## PbHf4SnN3 (R3m)
r2SCAN meta-GGA results
volume: 16.7 Å³/atom

## Hf4 N3 Sn2 (C2/m, no. 12)
r2SCAN meta-GGA results
volume: 15.6 Å³/atom

## Cd1 Cu2 Hf1 S4 (P-42m, no. 111)
r2SCAN meta-GGA results
volume: 22.4 Å³/atom

## Zn23SiSe18S6 (Cm)
r2SCAN+rVV10 results
volume: 21.8 Å³/atom

## H6 N7 O21 Rb1 (R3, no. 146), non-spin-polarized
r2SCAN+rVV10 results
volume: 11.8 Å³/atom

## Cs1 Hf4 K3 Lu4 O16 (P-1, no. 2)
r2SCAN meta-GGA results
volume: 18.1 Å³/atom

## Co1 Ga2 Li1 (Fm-3m, no. 225)
r2SCAN+rVV10 results
volume: 12.2 Å³/atom

## rock salt indium nitride (Fm-3m, no. 225)
r2SCAN meta-GGA results
volume: 12.6 Å³/atom
measured: InN (P63mc): volume = 15.39 Å³/atom (diffraction)

## C1 Fe5 Ga3 (P6_3/mcm, no. 193)
r2SCAN meta-GGA results
volume: 11.9 Å³/atom

## Ge1 Si1 (R-3m, no. 166)
r2SCAN meta-GGA results
volume: 21.3 Å³/atom

## KY4Ge5 (Pmma)
r2SCAN meta-GGA results
volume: 26.7 Å³/atom

## YNbMoAl4 (I-4m2)
r2SCAN meta-GGA results
volume: 17.8 Å³/atom

## Bi1 Na4 Nb3 O12 (R-3, no. 148)
r2SCAN meta-GGA results
volume: 13.2 Å³/atom

## Ca14 H4 O39 Ti13 (Pm, no. 6)
r2SCAN+U results
volume: 11.2 Å³/atom

## Li5TlO4 (P42/nmc)
r2SCAN meta-GGA results
volume: 10.2 Å³/atom
measured: volume = 10.34 Å³/atom (diffraction)

## SrTh2SiBiSb (P3m1)
r2SCAN+rVV10 results
volume: 32.6 Å³/atom